{"formula": "MoWS₃Se", "sg": "P3m1", "case": "-0.8% equibiaxial strain in (0001)", "xc": "GFN1-xTB (tight binding)", "remark": "doubtful: it relaxed to a cell whose proportions differ from the given one's by over 8%", "theoretical band gap [eV]": 0.3}
{"formula": "BN", "sg": "F-43m", "case": "at 3 GPa", "xc": "SevenNet-l3i5 (machine-learned potential)", "volume [Å³ per atom]": 6, "measured": "BN (F-43m) at ambient pressure: volume 5.91 Å³/atom (diffraction)"}
{"formula": "LaScO3", "sg": "P3m1", "case": "at 16 GPa", "xc": "DFT (r2SCAN)", "remark": "doubtful", "hole mass (harmonic mean over directions) [m_e]": 1.200}
{"formula": "Ti₃SrBa₂O₉", "sg": "P4mm", "case": "-1.6% equibiaxial strain in (001)", "xc": "PET-OMat-S (machine-learned potential)", "volume [Å³ per atom]": 13}
{"formula": "AlGaAg₂S₄", "sg": "Ama2", "xc": "DFT (r2SCAN)", "remark": "doubtful: it includes the strain energy of another functional's geometry", "energy relative to the I-4 order [meV/atom]": 104.0}
{"formula": "rock-salt InN", "sg": "Fm-3m", "xc": "LAK", "energy relative to the wurtzite structure [meV/atom]": 236.0}
{"formula": "GaS", "sg": "R3m", "xc": "PBEsol+D3(BJ)", "mean electron effective mass [electron masses]": 0.39}
{"formula": "CdZnMg₄O₆", "sg": "Pm", "case": "+1% equibiaxial strain in (001)", "xc": "DFT (PBE)", "remark": "doubtful", "hole mass (harmonic mean over directions) [m_e]": 1.998}
{"formula": "GaAuO₃", "sg": "C2/c", "xc": "SevenNet-l3i5 (machine-learned potential)", "volume [Å³ per atom]": 13}
{"formula": "Bi₂Te₃", "sg": "R3̄m", "case": "+2% equibiaxial strain in (0001)", "xc": "GFN1-xTB (tight binding)", "volume [Å³ per atom]": 31, "measured": "unstrained Bi2Te3 (R-3m): volume 33.87 Å³/atom (diffraction)"}
{"formula": "SnTiCa₂O₆", "sg": "P4/mmm", "case": "at 6 GPa", "xc": "DFT (r2SCAN)", "lattice constant a [Å]": 3.910, "lattice constant c [Å]": 7.790, "density [g/cm³]": 4.779, "mean distance to the nearest neighbour [Å]": 2.081, "shortest distance from Sn to its first shell of neighbours [Å]": 1.955, "longest distance from Sn to its first shell of neighbours [Å]": 2.012}
{"formula": "InS", "sg": "P6̄m2", "xc": "r2SCAN+rVV10", "lowest optical phonon at the zone centre (negative if imaginary) [cm⁻¹]": 23.11}
{"formula": "NiAs-type MoN", "case": "(0001) in-plane biaxial strain of +2.25%, no out-of-plane cell relaxation", "xc": "DFT (PBE)", "density of states within about 0.2 eV of the Fermi level [states/eV per atom]": 0.512, "mean Fermi velocity [10⁵ m/s]": 6.487, "energy relative to the unstrained cell [meV/atom]": 23.22, "mean in-plane stress, positive in tension [GPa]": 15.51}
{"formula": "Ag₃LaSi₂", "sg": "P6/mmm", "xc": "PET-MAD-S 1.6 (machine-learned potential)", "volume [Å³ per atom]": 20}
{"formula": "fluorite-type NbH2", "sg": "Fm-3m", "xc": "PET-OMat-S (machine-learned potential)", "volume [Å³ per atom]": 8, "measured": "volume 7.92 Å³/atom (diffraction)"}
{"formula": "Hg₄SeTe₂S", "sg": "Pm", "case": "Pm ordering, 62% unlike pairs", "xc": "PET-OMAD-S+D3(BJ) (machine-learned potential)", "volume [Å³ per atom]": 29}
{"formula": "Sn₂ZrHfS₈", "sg": "P3m1", "case": "+1.6% equibiaxial strain in (0001)", "xc": "DFT (LDA)", "volume [Å³ per atom]": 22}
{"formula": "HfCs₂F₆", "sg": "Fm3̄m", "case": "at 5 GPa", "xc": "mBJ+SOC", "mean electron effective mass [electron masses]": 5.19}
{"formula": "ZnSn₂CuO₄", "sg": "P4mm", "case": "at 1 GPa", "xc": "PBE+D3", "density of states within about 0.2 eV of the Fermi level [states/eV per atom]": 0.221}
{"formula": "PdFeMn₂", "sg": "P4/mmm", "xc": "optB88-vdW", "volume [Å³ per atom]": 13}
{"formula": "InGa₂PBi₂", "sg": "I4̄m2", "xc": "DFT (PBEsol)", "density [g/cm³]": 6.656, "mean distance to the nearest neighbour [Å]": 2.617, "lattice constant a [Å]": 4.320, "lattice constant c [Å]": 18.80, "mean distance from the Bi site to its 4 nearest neighbours [Å]": 2.774}
{"formula": "NbSi₇C₈", "sg": "R3m", "xc": "SevenNet-l3i5 (machine-learned potential)", "formation energy [eV per atom]": -0.2}
{"formula": "ordered Hf₀.₇₅Zr₀.₂₅O₂", "sg": "P4̄2m", "xc": "DFT (PBEsol)", "lowest optical phonon at the zone centre (negative if imaginary) [cm⁻¹]": 82.98, "mean electronic relative permittivity": 5.251, "long-wavelength refractive index (mean over directions)": 2.292, "birefringence (extraordinary less ordinary index)": -0.109}
{"formula": "CrRb₂F₆", "sg": "Fm3̄m", "case": "+3% equibiaxial strain in (001)", "xc": "DFT (PBE)", "volume [Å³ per atom]": 18, "measured": "unstrained CrRb2F6 (Fm-3m): volume 17.20 Å³/atom (diffraction)"}
{"formula": "Nb₂BiKO₆", "sg": "Fm3̄m", "xc": "DFT (r2SCAN)", "density of states within about 0.2 eV of the Fermi level [states/eV per atom]": 0.367}
{"formula": "SnSi₂", "sg": "P3̄m1", "xc": "DFT (PBEsol)", "density of states within about 0.2 eV of the Fermi level [states/eV per atom]": 0.314}
{"formula": "BaSrTi2O6", "sg": "Pm", "xc": "GW (G₀W₀@PBE)", "theoretical band gap [eV]": 3.6, "measured": "Ba0.5Sr0.5TiO3 (alloy, Pm-3m): optical gap 3.05 eV (film, spin-coated at 5500 rpm on Si, annealed at 850 C, Tauc plot from reflectance)"}
{"formula": "GaAlSc₂N₄", "sg": "P3m1", "case": "-1.2% axial strain in the [11̄00] direction", "xc": "DFT (PBEsol)", "volume [Å³ per atom]": 12}
{"formula": "kyanite (Al2SiO5)", "sg": "P-1", "case": "at 4.5 GPa", "xc": "PET-OMAD-S (machine-learned potential)", "volume [Å³ per atom]": 9, "measured": "Al2SiO5 (P-1) at ambient pressure: volume 9.14 Å³/atom (diffraction)"}
{"formula": "SrSnHfTiO6", "sg": "F-43m", "xc": "hybrid DFT (HSE06)", "theoretical band gap [eV]": 3.5}
{"formula": "Al₂GaAsSb₂", "sg": "P3m1", "xc": "DFT (PBE)", "lattice constant a [Å]": 4.282, "lattice constant c [Å]": 10.51, "density [g/cm³]": 4.397, "mean distance to the nearest neighbour [Å]": 2.590}
{"formula": "AlB5P6", "sg": "Amm2", "case": "at 4 GPa", "xc": "DFT (LDA)", "theoretical band gap [eV]": 0.0}